DFT results

## VHf4C5, (001) surface slab, ~11 Å thick ({100} of the parent cubic lattice), outermost C replaced by Ge
GGA-PBEsol results
theoretical band gap Eg: 0.0 eV

## HgSr2Ge(110) in Fm-3m, t_film = 10.9 Å
r²SCAN results
average nearest-neighbor distance: 3.275 Å
film thickness (nucleus to nucleus): 8.383 Å
shortest interatomic distance: 3.244 Å

## La5NS4 in I4/mmm
r²SCAN results
mean atomic volume: 24 Å^3/atom

## ilmenite-type SnZnO3(10-11) in R-3, t_film = 8.7 Å
HSE results
ionisation energy: 7.9 eV

## Hf3MgN in R-3m
r²SCAN results
a-axis length: 6.290 Å
c lattice constant: 7.678 Å
mass density: 10.87 g cm⁻³
average nearest-neighbor distance: 2.405 Å
average distance from Mg to its 12 nearest neighbors: 3.141 Å

## ordered LaHf0.5Zr0.5Pt(001) in Ibam, t_film = 7.0 Å
r²SCAN results
average nearest-neighbor distance: 2.724 Å
film thickness (nucleus to nucleus): 5.258 Å
shortest interatomic distance: 2.572 Å

## PdCoCaGe2 in I-4m2, neutral Ge_Pd defect, 25 atoms per supercell, pure elements as reference
GGA-PBEsol results
E_form: 1.6 eV

## Ba5Ca in Amm2, neutral Ca-on-Ba antisite (site 1 of 5), 36-atom cell
GGA-PBEsol results
DOS near EF (about ±0.4 eV): 1.609 states/eV per atom

## GaAgPd2, (110) surface slab, t ≈ 8 Å, outermost Ag atoms replaced with Li
GGA-PBEsol results
WF: 4.3 eV

## In5Ru4La9 in I4/mmm, Zn_In defect (8-fold site), 1-in-10 replacement
GGA-PBEsol results
substitutional energy: 0.7 eV

## RuCaBN in P4/nmm
GGA-PBEsol results
elastic stiffness coefficient c33: 295.7 GPa
elastic stiffness coefficient c44: 57.50 GPa
isotropic Poisson ratio (VRH): 0.336
longitudinal sound speed in the polycrystalline material: 6.562 km/s
aggregate shear-wave velocity VS: 3.265 km/s
Debye temperature (elastic): 467.8 K

## Ca3Cu7Zn2 in C2/m, neutral Cu vacancy (7-fold site), 36-atom cell, from the pure elements
DFT-LDA results
remark: doubtful: it includes the strain energy of another functional's geometry
E_form: 1.0 eV

## Sn2Zn2Sr in P21/m
HSE results
remark: doubtful: it includes the strain energy of another functional's geometry
ΔHf: -0.4 eV/atom

## AlSc5N6 in P-3m1, Y_Sc defect (site 3 of 3), 1-in-20 replacement
vdW-DF3-opt1 results
theoretical E_LUMO − E_HOMO: 0.092 eV

## SnHfO4 in P2/c
r²SCAN+D3(BJ) results
ΔHf: -2.8 eV/atom

## α-AlCuBr4(101) in P-42c, t_film = 5.0 Å
GGA-PBEsol results
theoretical minimum vertical band gap: 2.879 eV
measured: bulk AlCuBr4 (P-42c): optical gap 4.39 eV (powder, diffuse reflectance onset)

## InAuPtY in F-43m, Ni_Au defect, 1-in-8 replacement
r²SCAN results
a-axis length: 6.835 Å
doped-site bond distance d_avg, averaged over the 8 nearest neighbours: 2.896 Å
atomic volume change ΔΩ/Ω0: -1.104 %

## Cu5Pt3 in Cmmm, neutral V_Pt defect (next to 10 Cu and 2 Pt), 32-site supercell
r²SCAN results
DOS near EF (about ±0.4 eV): 0.601 states/eV per atom

## ZnCd5S5Te in P3m1, Tl_Cd defect (site 3 of 5), 1-in-20 replacement
SCAN0 results
remark: doubtful
M_tot per cell: 0.500 μB
largest on-site spin moment: 0.133 μB

## MnSrTeO6(11-20) in P312, t_film = 7.6 Å
BEEF-vdW results
electron affinity: 5.4 eV

## A15 SnNb3 in Pm-3n, As_Nb defect, 1-in-24 replacement
r²SCAN results
substitutional energy: 0.1 eV

## AlPt4Sc2Si3 in P-4m2, neutral Sc_Pt defect (site 3 of 3), 40-site supercell
MS-PBEl results
DOS near EF (about ±0.4 eV): 0.479 states/eV per atom

## Pd2Pt2Ca2P3(100) in I-4m2, t_film = 8.2 Å
GGA-PBEsol results
average nearest-neighbor distance: 2.459 Å
film thickness (nucleus to nucleus): 6.519 Å
shortest interatomic distance: 2.244 Å

## Au2RhBa5 in Pbam
GGA-PBEsol results
ΔHf: -0.4 eV/atom

## CoV7(100) in I4/mmm, t_film = 4.1 Å
r²SCAN results
E_surf: 2.8 J/m²

## Ni23NaPt8 in P4/mmm
r²SCAN results
DOS near EF (about ±0.4 eV): 1.080 states/eV per atom
spin polarization P close to the Fermi level: -70.97 %
largest on-site spin moment: 0.994 μB

## CoRaO6At(11-20) in P312, t_film = 10.4 Å
r²SCAN+rVV10 results
E_surf: 0.9 J/m²

## RbP2H3O6 in P-1, Si substituting for P (site 2 of 2), 1 in 4
SevenNet-l3i5 (machine-learned potential) results
substitutional energy: 0.0 eV

## cubic Cu3N, Be_Cu defect, 1-in-24 replacement
HSE results
theoretical widest band gap in the vicinity of the Fermi level: 0.729 eV
theoretical E_LUMO − E_HOMO: 0.000 eV
measured: undoped Cu3N (Pm-3m): band gap 1.75 eV

## V2Sr2O7, (110) surface slab, thickness ≈ 12 Å, indices referred to the ordered cell, Se substituted for the outermost O
PBEsol+DMFT results
largest paramagnetic-state d-shell local moment at long times: 0.046 μB
largest unscreened (instantaneous) d-shell local moment: 1.530 μB

## CdSbI in P21/m, isolated sheet, 1 ML
r²SCAN+D3(BJ) results
ΔHf: -0.4 eV/atom

## Ga2Al2PSb3 in Cm
PET-OMAD-S (machine-learned potential) results
mean atomic volume: 27 Å^3/atom